Q: What does PBE0@PBE give for trigonal Ga3P2As (P3m1)?
A: The calculated band gap is 2.68 eV.

Task: estimate the hybrid DFT (HSE06) result for InPS4 (I-4).
Answer: calculated band gap 3.55 eV
As measured, it has a band gap of 3.44 eV.

Q: What does r²SCAN+SOC give for monoclinic ZrTaC (C2/m)?
A: The calculated band gap is 0.00 eV.

Task: estimate the hybrid DFT (HSE06) result for MgZnO2 (P3m1) (+1.5% uniaxial strain along [0001]).
Answer: calculated band gap 3.48 eV
Experimentally, MgZnO2 (alloy, P63mc) has a band gap of 4.5 eV (film).